{"compound": "Rb2AgInCl6 double perovskite", "method": "r²SCAN", "mean atomic volume [Å^3/atom]": 28.2}
{"compound": "BaZrO2F2", "space_group": "R3m, #160", "method": "SevenNet-0 (machine-learned potential)", "mean atomic volume [Å^3/atom]": 15.2}
{"compound": "Hf2TiVN4", "space_group": "P4mm, #99", "system": "pressure: 8 GPa", "method": "PBEsol", "mean atomic volume [Å^3/atom]": 10.0}
{"compound": "Li4TaRh3O8", "space_group": "R-3m, #166", "method": "PBEsol", "mean atomic volume [Å^3/atom]": 9.6}
{"compound": "ZrTiO4", "space_group": "Pnc2", "method": "PBEsol", "mean atomic volume [Å^3/atom]": 11.2}
{"compound": "BSb", "space_group": "P3m1, #156", "method": "rev-vdW-DF2", "mean atomic volume [Å^3/atom]": 18.3}
{"compound": "SiO2", "space_group": "C2/c, #15", "measured": "volume 17.22 Å³/atom (diffraction)", "method": "PBE", "mean atomic volume [Å^3/atom]": 15.6}
{"compound": "CdTiO2Te", "space_group": "P4/mmm", "method": "PBEsol", "mean atomic volume [Å^3/atom]": 17.2}
{"compound": "WTiV2O8", "space_group": "C2/m", "method": "PBE", "mean atomic volume [Å^3/atom]": 10.7}
{"compound": "GeSi2O6", "space_group": "C2, #5", "system": "under uniaxial strain of +1.2% in the [100] direction", "method": "PBE", "mean atomic volume [Å^3/atom]": 13.8}
{"compound": "ZrFe6Ge6", "space_group": "P6/mmm, #191", "measured": "volume 13.59 Å³/atom (diffraction)", "method": "PBE", "mean atomic volume [Å^3/atom]": 13.9}
{"compound": "W2SSe2Te", "space_group": "P3m1, #156", "system": "P3m1-ordered, unlike-pair fraction 22%", "method": "SevenNet-l3i5+D3(BJ) (machine-learned potential)", "mean atomic volume [Å^3/atom]": 20.3}
{"compound": "TiSiC2", "space_group": "P6_3mc, #186", "system": "pressure: 8 GPa", "method": "CHGNet 0.3.0 (machine-learned potential)", "mean atomic volume [Å^3/atom]": 11.0}
{"compound": "WCoAl2", "space_group": "P4/mmm, #123", "method": "PBEsol", "mean atomic volume [Å^3/atom]": 13.2}
{"compound": "AuBi8Sb", "space_group": "C222, #21", "method": "SevenNet-l3i5 (machine-learned potential)", "mean atomic volume [Å^3/atom]": 32.2}
{"compound": "RbGeI3", "space_group": "Pm-3m", "measured": "volume 43.07 Å³/atom (diffraction)", "method": "PET-OMat-S (machine-learned potential)", "mean atomic volume [Å^3/atom]": 42.7}
{"compound": "fcc Ru", "measured": "Ru (P63/mmc): volume 13.55 Å³/atom (diffraction)", "method": "BLYP", "mean atomic volume [Å^3/atom]": 14.6}
{"compound": "Zn3CdS3Se", "space_group": "Amm2", "method": "r²SCAN", "mean atomic volume [Å^3/atom]": 21.7}
{"compound": "Pt4SiGe3", "space_group": "Pm, #6", "method": "PBE", "mean atomic volume [Å^3/atom]": 16.6}
{"compound": "CoAl", "space_group": "P-3m1, #164", "method": "MACE-MPA-0 (machine-learned potential)", "mean atomic volume [Å^3/atom]": 13.2}
{"compound": "Fe2WMoO8", "space_group": "P2", "system": "+1.6% biaxial strain in the (010) plane", "method": "PET-OMat-S (machine-learned potential)", "mean atomic volume [Å^3/atom]": 11.9}
{"compound": "TaTiSi4", "space_group": "F222, #22", "system": "pressure: 2.5 GPa", "method": "PET-OMat-S (machine-learned potential)", "mean atomic volume [Å^3/atom]": 14.2}
{"compound": "ZrSn4S10", "space_group": "P-3m1, #164", "system": "+1.6% biaxial strain parallel to (0001)", "method": "vdW-DF", "mean atomic volume [Å^3/atom]": 26.0}
{"compound": "Sc2GaAlN4", "space_group": "P3m1", "method": "PBEsol", "mean atomic volume [Å^3/atom]": 12.5}
{"compound": "VWSi4", "space_group": "C2/m, #12", "method": "PBEsol", "mean atomic volume [Å^3/atom]": 13.0}
{"compound": "Mo2S3Se", "space_group": "P-3m1, #164", "system": "P-3m1-ordered, unlike-pair fraction 5%", "method": "GFN1-xTB (tight binding)", "remark": "doubtful: it relaxed to a cell whose proportions differ from the given one's by over 8%", "mean atomic volume [Å^3/atom]": 18.5}
{"compound": "Pb3S2Se", "space_group": "P-3m1, #164", "method": "PET-MAD-S 1.6 (machine-learned potential)", "mean atomic volume [Å^3/atom]": 27.7}
{"compound": "Ge3SiO8", "space_group": "Cmmm, #65", "method": "r²SCAN", "mean atomic volume [Å^3/atom]": 8.9}
{"compound": "WTi3O8", "space_group": "Cmmm", "method": "revPBE", "mean atomic volume [Å^3/atom]": 11.1}
{"compound": "TiMo2NiSi4", "space_group": "Pm, #6", "system": "under uniaxial strain of -2% in the [100] direction", "method": "PBE", "mean atomic volume [Å^3/atom]": 13.7}
{"compound": "Li16Nb2N8O", "space_group": "R-3, #148", "system": "-1.6% biaxial strain parallel to (0001)", "method": "PBE", "mean atomic volume [Å^3/atom]": 9.5}
{"compound": "CrPd3Co2O6", "space_group": "C2/m, #12", "system": "-1.5% biaxial strain parallel to (001)", "method": "PBEsol", "mean atomic volume [Å^3/atom]": 10.1}